Computed values

C₁₂H₁₂N₂Te₂ in P-1 by r2SCAN+rVV10 shifted to the HSE06 gap => refractive index at 589 nm (at 15° from b) 1.80, refractive index at 589 nm (at 27° from a) 2.36, refractive index at 589 nm (at 21° from c) 2.43
NaPd(SO₄)₂ in C2/m by r2SCAN shifted to the HSE06 gap => refractive index at 589 nm (at 44° from c) 1.92, refractive index at 589 nm (at 45° from a) 2.16, refractive index at 589 nm (along b) 2.19
Na₂BiInTe₄ in P2/m by r2SCAN+rVV10 shifted to the HSE06 gap => refractive index at 589 nm (nearly perpendicular to the bc plane) 3.61, refractive index at 589 nm (at 7° from c) 3.71, refractive index at 589 nm (along b) 4.29
SrBi₂SnS₆ in R3 by r2SCAN shifted to the HSE06 gap with spin–orbit coupling => refractive index at 589 nm (across c) 3.83, refractive index at 589 nm (along c) 3.80
Tb4OsBr4 in C2/c by r2SCAN+rVV10 shifted to the HSE06 gap => refractive index at 589 nm (along b) 3.17, refractive index at 589 nm (nearly perpendicular to the bc plane) 3.34, refractive index at 589 nm (at 5° from c) 4.18
C₁₆H₃₀N₂O₄ in C2 by r2SCAN+rVV10 shifted to the HSE06 gap => refractive index at 589 nm (at 25° from a) 1.55, refractive index at 589 nm (along b) 1.57, refractive index at 589 nm (at 12° from c) 1.61
NH₄BC₄N₄ in I4₁/a by r2SCAN+rVV10 shifted to the HSE06 gap => refractive index at 589 nm (across c) 1.59, refractive index at 589 nm (along c) 1.60
Rb₂K₂BeAs₂ in R-3m by r2SCAN+rVV10 shifted to the HSE06 gap => refractive index at 589 nm (across c) 2.34, refractive index at 589 nm (along c) 2.87
FrMnAtO₆ in P312 by r2SCAN+U shifted to the HSE06 gap => refractive index at 589 nm (across c) 2.26, refractive index at 589 nm (along c) 2.01
CsUNpO₆ in Imma by r2SCAN shifted to the HSE06 gap => refractive index at 589 nm (along a) 2.08, refractive index at 589 nm (along b) 2.02, refractive index at 589 nm (along c) 2.04
C₆H₆N₂O₃ in P-1 by r2SCAN+rVV10 shifted to the HSE06 gap => refractive index at 589 nm (at 35° from b) 1.48, refractive index at 589 nm (at 27° from a) 1.79, refractive index at 589 nm (at 62° from c) 1.97
CuInHfTe₂S in Cmcm by r2SCAN shifted to the HSE06 gap => refractive index at 589 nm (along a) 4.07, refractive index at 589 nm (along b) 4.39, refractive index at 589 nm (along c) 5.27
CdMnInCl₅ in C2/c by r2SCAN+U+rVV10 shifted to the HSE06 gap => refractive index at 589 nm (at 31° from c) 1.92, refractive index at 589 nm (at 52° from a) 1.94, refractive index at 589 nm (along b) 1.95
Mn₂O₃F in Imma by r2SCAN+U shifted to the HSE06 gap => refractive index at 589 nm (along a) 3.08, refractive index at 589 nm (along b) 3.66, refractive index at 589 nm (along c) 3.34
C₂H₃K₂O₅P in P2₁/c by r2SCAN+rVV10 shifted to the HSE06 gap => refractive index at 589 nm (at 26° from c) 1.55, refractive index at 589 nm (along b) 1.60, refractive index at 589 nm (at 19° from a) 1.61
NaScCl₄ in C2/c by r2SCAN+rVV10 shifted to the HSE06 gap => refractive index at 589 nm (at 58° from c) 1.75, refractive index at 589 nm (along b) 1.78, refractive index at 589 nm (at 25° from a) 1.79
Na₄Ni₅(PO₄)₂(P₂O₇)₂ in P2₁/c by r2SCAN+U shifted to the HSE06 gap => refractive index at 589 nm (along b) 1.66, refractive index at 589 nm (along c) 1.66, refractive index at 589 nm (perpendicular to the bc plane) 1.68
Na₂PbI₄ in Cmmm by r2SCAN+rVV10 shifted to the HSE06 gap => refractive index at 589 nm (along a) 2.24, refractive index at 589 nm (along b) 2.24, refractive index at 589 nm (along c) 2.26
CaBi₂O₄ in Cm by r2SCAN shifted to the HSE06 gap with spin–orbit coupling => refractive index at 589 nm (along b) 2.48, refractive index at 589 nm (at 42° from a) 2.54, refractive index at 589 nm (at 44° from c) 2.60
KLiU₂S₄ in Cmcm by r2SCAN shifted to the HSE06 gap => refractive index at 589 nm (along a) 1.43, refractive index at 589 nm (along b) 1.80, refractive index at 589 nm (along c) 2.22
K2TlUBr6 in C2/m by r2SCAN+U shifted to the HSE06 gap => refractive index at 589 nm (at 16° from a) 1.83, refractive index at 589 nm (along b) 1.83, refractive index at 589 nm (at 18° from c) 1.86
RbScTi₂O₆ in C2/c by r2SCAN shifted to the HSE06 gap => refractive index at 589 nm (at 32° from c) 1.85, refractive index at 589 nm (along b) 1.90, refractive index at 589 nm (at 54° from a) 1.92
Sr₂Bi₂O₂Te₃ in C2/m by r2SCAN shifted to the HSE06 gap with spin–orbit coupling => refractive index at 589 nm (along b) 4.32, refractive index at 589 nm (at 23° from c) 2.82, refractive index at 589 nm (at 54° from a) 5.14
CuTcCl₆ in C2/m by r2SCAN+rVV10 shifted to the HSE06 gap => refractive index at 589 nm (at 45° from c) 2.29, refractive index at 589 nm (nearly perpendicular to the bc plane) 2.37, refractive index at 589 nm (at 45° from b) 2.49
CsCuMn₂Cl₈ in P-3 by r2SCAN+U+rVV10 shifted to the HSE06 gap => refractive index at 589 nm (across c) 1.60, refractive index at 589 nm (along c) 1.54
hexagonal lutetium oxide by r2SCAN shifted to the HSE06 gap => refractive index at 589 nm (across c) 2.07, refractive index at 589 nm (along c) 2.03; vs experiment: Lu2O3 (C, Ia-3): refractive index 1.927 (at 589 nm); Lu2O3 (Ia-3): refractive index 1.91 (polycrystal, at 1060 nm, prism method)
Fr₂MnVS₄ in C2/c by r2SCAN+rVV10 shifted to the HSE06 gap => refractive index at 589 nm (at 7° from a) 2.10, refractive index at 589 nm (nearly perpendicular to the ab plane) 2.14, refractive index at 589 nm (along b) 3.03
thallium copper carbonate in P2₁/c by r2SCAN shifted to the HSE06 gap => refractive index at 589 nm (at 37° from c) 1.95, refractive index at 589 nm (along b) 1.98, refractive index at 589 nm (at 16° from a) 2.01
BiZrTaO₆ in P-31c by r2SCAN shifted to the HSE06 gap with spin–orbit coupling => refractive index at 589 nm (across c) 2.38, refractive index at 589 nm (along c) 2.32
SrRuF₆ in P-1 by r2SCAN shifted to the HSE06 gap => refractive index at 589 nm (at 38° from b) 1.66, refractive index at 589 nm (at 19° from c) 1.70, refractive index at 589 nm (at 54° from a) 1.74
NdPmO2Se in P3m1 by r2SCAN shifted to the HSE06 gap => refractive index at 589 nm (across c) 2.32, refractive index at 589 nm (along c) 2.36
K₃NaPa₂Se₆ in C2/m by r2SCAN+rVV10 shifted to the HSE06 gap => refractive index at 589 nm (at 16° from c) 2.17, refractive index at 589 nm (at 19° from b) 2.36, refractive index at 589 nm (at 38° from a) 2.43